Computed values

Calculations on In2GaAlN4 (Cm) ((001)-plane biaxial strain: +1%) with GFN1-xTB (tight binding) yield an atomic volume of 14.9 A^3/atom. With PBEsol, we obtain for TaN (P-62m) an atomic volume of 11.2 A^3/atom. Measurements on it find a volume of 11.34 Å³/atom (diffraction).